{"formula": "Co4GeSi3", "sg": "P21", "case": "at 5 GPa", "xc": "LDA", "theoretical energy gap [eV]": 0.00}
{"formula": "zincblende zinc monosulfide", "sg": "F-43m", "xc": "GW (G0W0 from PBE)", "theoretical energy gap [eV]": 3.36, "lab value": "band gap = 3.6 eV (β, 0 K)"}
{"formula": "LiCa3MgB3N6", "sg": "R-3m", "case": "biaxial ε∥ = +3.6%, (0001) plane", "xc": "GGA-PBEsol", "theoretical energy gap [eV]": 1.94}
{"formula": "Sr2HfSnO6", "sg": "P4/mmm", "case": "external pressure of 16 GPa", "xc": "HSE06@PBE", "theoretical energy gap [eV]": 5.24}
{"formula": "dibismuth triselenide", "sg": "Pnma", "case": "external pressure of 1.5 GPa", "xc": "LDA", "theoretical energy gap [eV]": 0.73, "lab value": "Bi2Se3 (phase not stated) at ambient pressure: band gap = 0.3 eV (bulk, approximate)"}
{"formula": "V3In2N", "sg": "P4_132", "xc": "GGA-PBE", "theoretical energy gap [eV]": 0.00}
{"formula": "ordered Ge0.1Si0.9", "sg": "I-4m2", "xc": "HSEsol", "theoretical energy gap [eV]": 1.04}
{"formula": "YScInN3", "sg": "I4mm", "xc": "GGA-PBE", "theoretical energy gap [eV]": 0.68}
{"formula": "Ge2CSe6", "sg": "C222", "case": "at 4.5 GPa", "xc": "LDA", "remark": "doubtful: so small a gap may close between the k-points", "theoretical energy gap [eV]": 0.04}
{"formula": "cubic SrF2", "sg": "Fm-3m", "xc": "GW (G0W0 from PBE)", "theoretical energy gap [eV]": 9.92}
{"formula": "PbSn4SeTe4", "sg": "I4/mmm", "case": "biaxial ε∥ = -1%, (001) plane", "xc": "LDA", "theoretical energy gap [eV]": 0.00}
{"formula": "RbAuC2N2", "sg": "R-3", "case": "biaxial ε∥ = +1.6%, (0001) plane", "xc": "GGA-PBE", "theoretical energy gap [eV]": 3.47}
{"formula": "hafnium(IV) silicate", "sg": "P-3m1", "case": "external pressure of 1 GPa", "xc": "GGA-PBE", "theoretical energy gap [eV]": 3.88, "lab value": "HfSiO4 (amorphous) at ambient pressure: band gap = 6.0 eV"}
{"formula": "PbTiO2S", "sg": "P4mm", "case": "external pressure of 10 GPa", "xc": "r²SCAN", "theoretical energy gap [eV]": 0.65}
{"formula": "Y3LuO6", "sg": "R3", "xc": "HSE", "theoretical energy gap [eV]": 6.01}
{"formula": "K2TaSbO6", "sg": "Fm-3m", "xc": "GGA-PBE", "theoretical energy gap [eV]": 2.24}
{"formula": "ordered Cd0.2Hg0.8S", "sg": "R3m", "xc": "rVV10", "theoretical energy gap [eV]": 0.00}
{"formula": "ordered Mg0.5Zn0.5Ga2O4", "sg": "F-43m", "xc": "HSE06@PBE", "theoretical energy gap [eV]": 4.28, "lab value": "Mg0.5Zn0.5Ga2O4 (alloy, Fd-3m): band gap = 4.75 eV (optical absorption)"}
{"formula": "cubic monostrontium ruthenate", "sg": "Pm-3m", "xc": "TPSS", "theoretical energy gap [eV]": 0.00, "lab value": "SrRuO3 (phase not stated): band gap = 0 eV (metallic, no gap)"}
{"formula": "InHF2", "sg": "P4/mmm", "xc": "GGA-PBEsol", "theoretical energy gap [eV]": 0.90}
{"formula": "ordered FeS0.5Se0.5", "sg": "P4mm", "xc": "HSE03", "remark": "doubtful", "theoretical energy gap [eV]": 0.00}
{"formula": "monoclinic caustic soda", "case": "-3% [100] uniaxial strain, lateral dimensions fixed", "xc": "PBE+D3(BJ)", "theoretical energy gap [eV]": 2.90}
{"formula": "trigonal tellurium", "xc": "r2SCAN+SOC", "theoretical energy gap [eV]": 0.16, "lab value": "band gap = 0.33 eV (hexagonal)"}
{"formula": "GeScSb3Te7", "sg": "P3m1", "xc": "GGA-PBEsol", "theoretical energy gap [eV]": 0.39}
{"formula": "ScB5N6", "sg": "P3m1", "case": "in the AlB5N6 lattice", "xc": "GGA-PBE", "theoretical energy gap [eV]": 1.55}
{"formula": "Ga2PSb", "sg": "P3m1", "xc": "HSE03", "theoretical energy gap [eV]": 0.00}
{"formula": "ordered Mg0.5Zn0.5O", "sg": "P-6m2", "case": "biaxial ε∥ = -1%, (10-10) plane", "xc": "GGA-PBEsol", "theoretical energy gap [eV]": 1.15, "lab value": "Mg0.5Zn0.5O (alloy): band gap = 4.5 eV (film)"}
{"formula": "AuBi8Sb", "sg": "C222", "case": "in the AuSn8Sb lattice", "xc": "GGA-PBEsol", "theoretical energy gap [eV]": 0.00}
{"formula": "TaVO5", "sg": "Pm", "xc": "GW (G0W0 from PBE)", "theoretical energy gap [eV]": 1.86}
{"formula": "wurtzite CdS", "sg": "P63mc", "xc": "HSE", "theoretical energy gap [eV]": 1.93, "lab value": "band gap = 2.42 eV (wurtzite, at Γ)"}
{"formula": "LaAuIn", "sg": "P-62m", "case": "in the GdAuIn lattice", "xc": "GGA-PBE", "theoretical energy gap [eV]": 0.00}
{"formula": "sodium hexafluorophosphate", "sg": "R-3", "xc": "LDA", "theoretical energy gap [eV]": 7.52}